[DFT (r2SCAN)] FeNi3Pd12 [P4/mmm]: V/N = 14.1 Å^3/atom
[DFT (r2SCAN)] Y3Mg2Pd4 [C2/m]: V/N = 21.2 Å^3/atom
[r2SCAN+U] Sr2DyCu2GaO7 [Ima2]: V/N = 12.9 Å^3/atom
[DFT (r2SCAN)] Nb6CoAl [Pm-3]: V/N = 16.8 Å^3/atom
[DFT (r2SCAN)] CsZnBe3F9 [P-6c2]: V/N = 14.0 Å^3/atom
[DFT (r2SCAN)] Ta2V4Ga3N3 [C2/c]: V/N = 12.4 Å^3/atom
[DFT (r2SCAN)] Ti2RuIr [P4/mmm]: V/N = 14.6 Å^3/atom
[DFT (r2SCAN)] MgNb4Pt5 [P4/mmm]: V/N = 16.0 Å^3/atom
[r2SCAN+rVV10] LiAgH2F8 [P-1]: V/N = 10.9 Å^3/atom
[r2SCAN+rVV10] S2O6I2F2 [P212121]: V/N = 17.6 Å^3/atom
[DFT (r2SCAN)] RbCuPdF5 [Pnma]: V/N = 15.1 Å^3/atom [expt.: volume 16.70 Å³/atom (diffraction)]
[DFT (r2SCAN)] Y2NbRh3 [R-3m]: V/N = 18.7 Å^3/atom
[DFT (r2SCAN)] Sc2WMoC3 [Cm]: V/N = 13.0 Å^3/atom
[DFT (r2SCAN)] Y3Rh3Zn [Cmcm]: V/N = 20.3 Å^3/atom
[DFT (r2SCAN)] AgCuF3 [P63/mmc]: V/N = 13.9 Å^3/atom
[DFT (r2SCAN)] InOF [Pbcm]: V/N = 12.6 Å^3/atom [expt.: InOF (Fddd): volume 12.48 Å³/atom (diffraction)]